- ScY2GaN4 (space group R-3m): GGA-PBEsol electron effective mass 0.31 electron masses
- Fe2Sb2PS (space group Pm): DFT-LDA magnetic moment 0.2 μB per atom
- cubic perovskite lanthanum gallium oxide: GGA-PBEsol volume 12 Å³ per atom; vs experiment: LaGaO3 (Pnma): volume 11.78 Å³/atom (diffraction)
- BiSbSTe2, nanosheet, parallel bilayer, Te-on-Te stacking: PBE+D3(BJ) (remark: doubtful) electron affinity 5.4 eV
- CdZnSeTe (space group R3m): PET-MAD-S 1.6 (machine-learned potential) formation energy -0.7 eV per atom
- InGaSe2, sheet, two layers, parallel, Se over In: DFT-LDA (remark: doubtful) electron affinity 5.1 eV
- Zr6AlSn (space group Pm-3): rev-vdW-DF2 density of states within about 0.4 eV of the Fermi level 1.233 states/eV per atom
- stannic sulfide, nanosheet, 2L, θ = 180°, S atop S: PBE+D3(BJ) lattice constant a 3.659 Å, mean distance to the nearest neighbour 2.582 Å, height between the outermost atoms 9.581 Å, spacing of the two layers' centres 6.611 Å
- LaScAl2O6 (space group P4/mmm), 2/2 SL: GGA-PBEsol electron effective mass 0.85 electron masses
- chromium diselenide, nanosheet, 2L, parallel, top-layer Se over bottom-layer Cr: DFT-LDA magnetic moment 0.7 μB per atom
- Si3CSn2 (space group Cm): revPBE formation energy 0.4 eV per atom
- Zr2TaTiSi4 (space group Pm), 1/1 SL: GGA-PBEsol density of states within about 0.4 eV of the Fermi level 0.402 states/eV per atom
- ScAg2Al (space group Fm-3m): r²SCAN+rVV10 density of states within about 0.4 eV of the Fermi level 0.352 states/eV per atom
- Zn4S2TeSe (space group I-42m): Stillinger-Weber (force field) bulk modulus 81 GPa
- ordered AlSb0.5As0.5 (space group P-4m2), 2/2 SL: GGA-PBE hole mass (harmonic mean over directions) 0.186 m_e
- Mg2ZnCdTe4 (space group P-4m2), 1/1 SL: PET-MAD-S 1.6+D3(BJ) (machine-learned potential) elastic constant C44 20.56 GPa, Poisson's ratio (Hill average) 0.332, longitudinal speed of sound in a polycrystal 3.565 km/s, transverse speed of sound in a polycrystal 1.788 km/s, elastic Debye temperature 188.0 K
- WSSe, nanosheet, 2L, parallel, top-layer S over bottom-layer Se: DFT-LDA computed smallest direct gap 1.262 eV
- ordered AlSe0.5S0.5, nanosheet, 2L, θ = 0°, Se-over-hollow registry: DFT-LDA (remark: doubtful) ionization energy 5.7 eV
- Ga2AlInP4 (space group P222), 3 + 3 superlattice: GFN1-xTB (tight binding) volume 23 Å³ per atom
- RuNiGeSi (space group Pm): r²SCAN+rVV10 formation energy -0.4 eV per atom
- HfTiBC (space group Pc), 2/2 SL: r²SCAN+rVV10 density of states within about 0.4 eV of the Fermi level 0.283 states/eV per atom
- PtSe2, sheet, two layers, parallel, Se over Pt: WC electron affinity 4.5 eV
- ZrSeTe, nanosheet, 2L, θ = 180°, Te-over-hollow registry: PBE+D3(BJ) (remark: doubtful: the smearing may have much effect on the result) ionization energy 5.3 eV
- moly disulfide, nanosheet: LAK ionization energy 6.2 eV
- ordered InP0.5As0.5 (space group P-4m2): GGA-PBE formation energy -0.2 eV per atom
- PbMgSe2 (space group P6_3mc): r²SCAN formation energy -0.9 eV per atom
- Cd2Zn2Se2TeS (space group P3m1), 1/1 SL: Stillinger-Weber (force field) volume 26 Å³ per atom
- gallium monoselenide, nanosheet, parallel bilayer, Se-on-Se stacking: PBE+D3(BJ) binding energy of the two layers 0.195 J/m²
- Li6O2BrCl (space group P4/mmm), 2 + 2 superlattice: HSE06@PBE computed band gap 6.2 eV
- ZrSnSe2S2 (space group Cm), 1/1 SL: DFT-LDA volume 23 Å³ per atom
- HfSiO4 (space group I41md): HSE06@PBE computed band gap 5.3 eV; vs experiment: HfSiO4 (amorphous): band gap 6.0 eV
- metallic silver (space group Fm-3m): GGA-PBE volume 18 Å³ per atom; vs experiment: volume 16.87 Å³/atom (diffraction)